DFT results

Calculations on Zn5HgSe6 (No. 156) with LDA yield a density of 6.177 g/cm³, an average nearest-neighbour interatomic distance of 2.419 angstrom, a cell length a of 3.978 angstrom, a c of 19.65 angstrom and an avg. NN distance at the Se site (4 neighbors) of 2.445 angstrom.
With PBE+D3(BJ), we obtain for NbMo2ReS8 (P-6m2) a density of states N(E) averaged over approximately EF ± 0.4 eV of 0.397 states/eV per atom, a spin polarization around the Fermi energy of 8.94 % and a max. atomic spin moment ms of 0.335 μ_B.
With r²SCAN, we obtain for diamond cubic Sn (remark: without LO-TO splitting) a highest phonon wavenumber at q = 0 (without LO–TO splitting) of 190 cm⁻¹. Measurements on Sn (alpha (diamond cubic), Fd-3m) find a highest zone-centre phonon of 196.7 cm⁻¹ (film, 300 K, Raman mapping).
With PBEsol, we obtain for Fe5ZnO8 (No. 216) an E_form of -1.29 eV/atom.